DFT results

- trigonal AlGa4InSb6 (space group P3m1, #156): LDA formation energy -0.12 eV/atom
- trigonal Mo3SSe5 (space group P3m1, #156): r2SCAN+rVV10 formation energy -0.55 eV/atom
- orthorhombic HfN4Ti2Zr (space group Pmmm, #47): MS1 (remark: doubtful: it includes the strain energy of another functional's geometry) formation energy -1.72 eV/atom
- tetragonal PbSr3Te4 (space group P4/mmm, #123): r2SCAN formation energy -1.66 eV/atom
- trigonal BaNbO9Sn2Sr2 (space group P3m1, #156): r2SCAN formation energy -2.61 eV/atom
- trigonal Ge4Si3Sn (space group P3m1, #156): PBEsol formation energy 0.07 eV/atom
- monoclinic HgPb3Te4 (space group C2/m, #12): LAK (remark: doubtful: it includes the strain energy of another functional's geometry) formation energy -0.26 eV/atom
- tetragonal CoSc2 (space group I4/mcm, #140): SevenNet-0 (machine-learned potential) formation energy -0.31 eV/atom [experimental value: formation enthalpy = -80.09 kJ/mol (powder, direct synthesis calorimetry)]
- monoclinic Cu2Na2O4Zr (space group C2/m, #12): r2SCAN formation energy -1.92 eV/atom
- orthorhombic PdPtTi2 (space group Cmmm, #65): r2SCAN+rVV10 formation energy -0.76 eV/atom
- WTa3C4 (space group Amm2): r2SCAN+SOC formation energy -0.06 eV/atom
- orthorhombic CoCsS2 (space group Immm, #71): r2SCAN formation energy -0.88 eV/atom
- orthorhombic AlMo2Ni (space group Cmmm, #65): HSE06 (remark: doubtful: it includes the strain energy of another functional's geometry) formation energy -0.05 eV/atom
- rhombohedral Ag2Cl6Te (space group R-3, #148): r2SCAN (remark: doubtful: it includes the strain energy of another functional's geometry) formation energy -0.67 eV/atom
- cubic BaGaPt4 (space group F-43m, #216): PET-OMat-S (machine-learned potential) formation energy -0.46 eV/atom
- trigonal CGeSn (space group P3m1, #156): vdW-DF3-opt2 formation energy 1.05 eV/atom